DFT results

With GW (G₀W₀@PBE), we obtain for CdI2-type magnesium bromide in P-3m1 (ε_biax = +0.5% in the (0001) plane) a computed minimum direct band gap of 6.330 eV. Experiment gives unstrained MgBr2 (P-3m1) a band gap of 8.2 eV.
Calculations on wurtzite aluminum arsenide (ε_biax = -2% in the (10-10) plane) with PBE yield a computed minimum direct band gap of 1.490 eV. Experiment gives unstrained AlAs (zincblende, F-43m) a smallest direct gap of 3.03 eV (300 K, excitonic gap, high impurity content, photoluminescence).
With LDA, we obtain for MoWO4 in P-6m2 a computed minimum direct band gap of 1.251 eV.
With HSE06, we obtain for TiSi2O6 in C2 (+1% biaxial strain in the (100) plane, other dimensions held) a computed minimum direct band gap of 6.056 eV.
Calculations on InSc2YN4 in R-3m with HSE06 yield a computed minimum direct band gap of 2.680 eV.
Calculations on Ga2Zn4O7 in P6_3/mmc (+1.5% strain along the [11-20] axis, no transverse cell relaxation) with PBEsol yield a computed minimum direct band gap of 0.871 eV.
Calculations on Ga2ZnS2Se2 in Cmm2 with r2SCAN yield a computed minimum direct band gap of 1.985 eV.
With HSE06@PBE, we obtain for Ga5P2As3 in Cm (under uniaxial strain of +3% in the [100] direction) a computed minimum direct band gap of 1.518 eV. Experimentally, unstrained GaAs0.6P0.4 (alloy, F-43m) has a band gap of 1.91 eV (300 K).
Calculations on ScSbSe3 in Pnma with r2SCAN0 yield a computed minimum direct band gap of 2.440 eV.
Calculations on ZnMgO2 in P4/mmm (under uniaxial strain of +1.5% in the [110] direction) with PBE yield a computed minimum direct band gap of 2.500 eV. When ZnMgO2 (alloy, P63mc) is measured, the band gap is 4.5 eV (film).
Calculations on TaO2F in P42/mmc (-2.4% biaxial strain in the (100) plane, other dimensions held) with HSE06@PBE yield a computed minimum direct band gap of 4.487 eV. As measured, unstrained TaO2F (Pm-3m) has an optical gap of 4.1 eV (powder, diffuse reflectance).
With PBE0@PBE, we obtain for Ga8Se7S in P3m1 a computed minimum direct band gap of 2.151 eV.
With PBE0@PBE, we obtain for magnesium germanium nitride in R-3m a computed minimum direct band gap of 4.581 eV. When MgGeN2 (Pna21) is measured, the band gap is 4.28 eV (film, optical transmittance).
With PBE0@PBE, we obtain for a sheet of MoTe2 a computed minimum direct band gap of 2.442 eV.
Calculations on Hf2BiNaO6 in P4mm with GW (G₀W₀@PBE) yield a computed minimum direct band gap of 3.854 eV.
With LDA, we obtain for GeSi5N8 in Pm (ε_biax = -2% in the (001) plane) a computed minimum direct band gap of 4.444 eV.